Calculated properties

Crystal	Symmetry	Case	Method	Remark	Result	experiment
PdNiGeSi	P4mm	+1.6% (100) biaxial strain	GGA-PBE	-	DOS near E<sub>F</sub> (about ±0.2 eV) 0.302 states/eV per atom; E(ε) − E(0) 1.643 meV per atom; average in-plane stress (tensile positive) 1.131 GPa	-
cubic TaC	-	ε = +1.5% along [111], all other strain components zero	PET-OMAD-S (machine-learned potential)	-	E(ε) − E(0) 3.254 meV per atom; σ (uniaxial, tension positive) 6.425 GPa	-
HfZrTi2O8	C222	+2% biaxial strain in the (100) plane	GLLB-SC	doubtful	harmonic average of the effective mass of holes over crystal directions 4.272 m0	-
NiAl<sub>3</sub>	R-3m	-1.5% (0001) biaxial strain	CHGNet 0.3.0 (machine-learned potential)	-	E(ε) − E(0) 2.374 meV per atom; average in-plane stress (tensile positive) -1.894 GPa	-
orthorhombic tridymite (SiO<sub>2</sub>)	C222<sub>1</sub>	-	HSEsol	-	calculated min. direct gap 7.300 eV	SiO2 (P42/mnm): optical gap = 8.75 eV (single crystal, 290 K, optical absorption threshold)
HfZrSi<sub>2</sub>O<sub>8</sub>	I-4	-	GGA-PBE	doubtful: it includes the strain energy of another functional's geometry	E<sub>f</sub> -3.0 eV atom⁻¹	-
NbMo<sub>3</sub>S<sub>4</sub>Se<sub>4</sub>	Pm	-	DFT-LDA	doubtful	DOS near E<sub>F</sub> (about ±0.4 eV) 0.250 states/eV per atom	-
Pb<sub>2</sub>SeS	P4/mmm	+1.6% strain applied along the [001] axis	GGA-PBE	-	mean transverse normal strain -0.174 %	-